Experimentally, CsMn2P2 (I4/mmm) has a volume of 23.87 Å³/atom (diffraction). DFT (LDA) predicts that CsMn2P2 (space group I4/mmm) (remark: doubtful: the run may have ended in a false, metastable or unconverged electronic or spin state) has an average volume per atom of 20 Å³ per atom.

DFT-PBE predicts that monoclinic HfNb₂C₃ (hafnium niobium carbide) (space group C2/m, #12) has an average volume per atom of 12 Å³ per atom.